DFT results

formula & symmetry & theory & calculated maximum bandgap in the neighbourhood of the Fermi energy [eV] & calculated HOMO-LUMO gap [eV] & lab value \\
\hline
CoTeBr & Cm & B3PW91 & 2.024 & 2.024 & - \\
perovskite SnCdO$_3$ & - & rev-vdW-DF2 & 0.979 & 0.979 & band gap = 3.0 eV (powder) \\